| compound | space group | case | observed | functional | volume per atom [Å³ per atom] |
|---|---|---|---|---|---|
| rhombohedral ordered Mg₀.₄Hg₀.₂Zn₀.₄O | R3m | 6 GPa | - | hybrid DFT (HSE06) | 12.3 |
| tetragonal WO₃ | P4/ncc | - | volume = 13.74 Å³/atom (diffraction) | hybrid DFT (HSE06) | 13.7 |